{"compound": "Pt3Te2", "space_group": "R32, no. 155", "system": "+1.5% biaxial strain parallel to (11-20), zero out-of-plane strain", "method": "DFT (PBEsol)", "electronic DOS in a window of about ±0.2 eV centered on the Fermi energy [states/eV per atom]": 0.324, "strain energy per atom [meV/atom]": 7.404, "average in-plane normal stress (+ tensile, − compressive) [GPa]": 3.667}
{"compound": "HfZrTaS6", "space_group": "R3", "method": "rev-vdW-DF2", "electronic DOS in a window of about ±0.2 eV centered on the Fermi energy [states/eV per atom]": 0.389}
{"compound": "La2Ni3", "space_group": "Cmce, no. 64", "system": "uniaxial ε_[001] = +2%, ε⊥ = 0", "method": "MS2", "electronic DOS in a window of about ±0.2 eV centered on the Fermi energy [states/eV per atom]": 0.814}
{"compound": "CuCr2SnO6", "space_group": "R3, no. 146", "method": "TPSS", "remark": "doubtful: the cells may be in different spin or electronic states, so their differences needn't come from the stated change", "electronic DOS in a window of about ±0.2 eV centered on the Fermi energy [states/eV per atom]": 0.865, "spin polarization near the Fermi level [%]": 3.56, "maximum atom-resolved spin moment [μB]": 2.778}
{"compound": "V2Se3", "space_group": "R-3c, no. 167", "method": "DFT (PBEsol)", "remark": "not the ground state; doubtful", "electronic DOS in a window of about ±0.2 eV centered on the Fermi energy [states/eV per atom]": 0.777}
{"compound": "TaRh3", "space_group": "P63/mmc, no. 194", "method": "r2SCAN meta-GGA", "electronic DOS in a window of about ±0.2 eV centered on the Fermi energy [states/eV per atom]": 0.644, "polycrystalline shear modulus in the Voigt-Reuss-Hill approximation [GPa]": 142.7, "isotropic Young's modulus in the Voigt–Reuss–Hill (VRH) scheme [GPa]": 366.9, "elastic modulus C11 [GPa]": 486.3, "elastic modulus C12 [GPa]": 181.3, "elastic modulus C13 [GPa]": 174.8}
{"compound": "RhCo3C", "space_group": "Pm-3m, no. 221", "method": "DFT-LDA", "electronic DOS in a window of about ±0.2 eV centered on the Fermi energy [states/eV per atom]": 1.621, "spin polarization near the Fermi level [%]": -29.98, "maximum atom-resolved spin moment [μB]": 1.164}
{"compound": "TiMoPdSi3", "space_group": "Amm2, no. 38", "system": "using the TiMoNiSi3 cell parameters", "method": "OFR2", "electronic DOS in a window of about ±0.2 eV centered on the Fermi energy [states/eV per atom]": 0.669}
{"compound": "L12 trinickel aluminide", "system": "-1.6% [111] uniaxial strain", "method": "HSE06 hybrid DFT", "electronic DOS in a window of about ±0.2 eV centered on the Fermi energy [states/eV per atom]": 0.209, "spin polarization near the Fermi level [%]": 15.44, "maximum atom-resolved spin moment [μB]": 0.556, "experimental value": "unstrained Ni3Al (cubic Cu3Au type (L1_2), Pm-3m): ordered moment = 0.075 μB (for Ni, magnetisation)"}
{"compound": "Nb2V2CN3", "space_group": "Cmmm, no. 65", "method": "r2SCAN meta-GGA", "electronic DOS in a window of about ±0.2 eV centered on the Fermi energy [states/eV per atom]": 0.564}
{"compound": "Au4InSn2Sb", "space_group": "I4/mmm, no. 139", "method": "DFT (PBEsol)", "electronic DOS in a window of about ±0.2 eV centered on the Fermi energy [states/eV per atom]": 0.420, "elastic modulus C11 [GPa]": 167.6, "elastic modulus C12 [GPa]": 49.41, "elastic modulus C13 [GPa]": 45.91, "elastic modulus C33 [GPa]": 175.9, "elastic modulus C44 [GPa]": -2.15}
{"compound": "Y2TiIrSi2", "space_group": "P-4m2, no. 115", "method": "PBEsol+SOC", "electronic DOS in a window of about ±0.2 eV centered on the Fermi energy [states/eV per atom]": 0.894, "maximum atom-resolved spin moment [μB]": 0.193, "largest single-atom μ_orb (magnitude) [μB]": 0.017}